Simulation summary

Task: estimate the r2SCAN+U result for Fr₂CdNiF₆ (francium cadmium nickel fluoride) (space group R3̄m, rhombohedral).
Answer: calculated direct band gap 4.07 eV

Task: estimate the HSE06 result for potassium cyanide (space group P4mm, tetragonal).
Answer: calculated direct band gap 6.23 eV

Q: What does r2SCAN+rVV10 give for lithium azide (space group C2/m, monoclinic)?
A: The calculated direct band gap is 4.60 eV.

Q: What does HSE06 give for RbCaSb (space group P63/mmc)?
A: The calculated direct band gap is 1.41 eV.

Q: What does r2SCAN+U give for CoTcO₃ (cobalt technetium oxide) (space group Fddd, orthorhombic)?
A: The calculated direct band gap is 1.58 eV.

Q: What does r2SCANh give for LuSbO₄ (space group P2/c, monoclinic)?
A: The calculated direct band gap is 4.33 eV, the calculated Eg^SOC is 4.24 eV, the density is 8.09 g/cc and the energy above the convex hull of competing phases is 20 meV/atom.

Task: estimate the PBE result for KNa₂BO₃ (space group Pmmn, orthorhombic).
Answer: calculated direct band gap 3.09 eV

Q: What does r2SCAN0 give for Cs₂LiF₃ (cesium lithium fluoride) (space group Cmcm, orthorhombic)?
A: The calculated direct band gap is 8.79 eV, the density is 4.31 g/cc and the energy above the convex hull of competing phases is 22 meV/atom.

Task: estimate the HSE06 result for AgPdBr₅ (silver palladium bromide) (space group P1̄, triclinic).
Answer: calculated direct band gap 0.71 eV

Task: estimate the HSEsol result for Cs2AgGaBr6 (space group P-3m1).
Answer: calculated direct band gap 2.72 eV, density 4.60 g/cc and energy above the convex hull of competing phases 54 meV/atom

Task: estimate the HSE06 result for 4H-cadmium iodide (space group P6₃mc, hexagonal).
Answer: calculated direct band gap 3.36 eV
Experimentally, it has a smallest direct gap of 3.8 eV (at an unstated temperature, by optical reflectivity, on a single crystal).

Q: What does r2SCAN+rVV10 give for LiNbO3-type manganese metastannate?
A: The calculated direct band gap is 0.65 eV.

Task: estimate the HSE06 result for MgSiAsP (space group Pmc2₁, orthorhombic).
Answer: calculated direct band gap 1.48 eV

Q: What does r2SCAN+rVV10 give for MgAl2O4 spinel (space group Fd-3m)?
A: The calculated direct band gap is 6.20 eV.

Task: estimate the HSE06 result for Ca₃PdBr₄ (calcium palladium bromide) (space group P3̄m1, trigonal).
Answer: calculated direct band gap 1.16 eV

Task: estimate the HSE06 result for LiGaSi₂N₄ (space group Pmn2₁, orthorhombic).
Answer: calculated direct band gap 5.22 eV and density 3.98 g/cc

Task: estimate the PBE result for rubidium tetrafluoroaluminate (space group I4̄2m, tetragonal).
Answer: calculated direct band gap 6.90 eV

Q: What does HSE06 give for TmAgTe2 (space group P63mc) (remark: 4f levels left out)?
A: The calculated direct band gap is 2.54 eV.

Q: What does PBE give for LiSi₂BO₆ (space group I4̄2d, tetragonal)?
A: The calculated direct band gap is 6.07 eV.

Task: estimate the r2SCAN+U result for Ba₃CoO₄ (barium cobalt oxide) (space group C2/c, monoclinic).
Answer: calculated direct band gap 2.58 eV

Q: What does HSE06 give for Na4PdSe2S (space group Immm)?
A: The calculated direct band gap is 2.11 eV.

Q: What does HSE06 give for Cs2PbHgF6 (space group Fm-3m)?
A: The calculated direct band gap is 4.33 eV, the density is 6.16 g/cc and the energy above the convex hull of competing phases is 0 meV/atom.

Task: estimate the r2SCAN+D4 result for bismuth chloride (space group Cmc2₁, orthorhombic).
Answer: calculated direct band gap 3.43 eV

Q: What does HSE06 give for B3 magnesium sulfide?
A: The calculated direct band gap is 4.57 eV.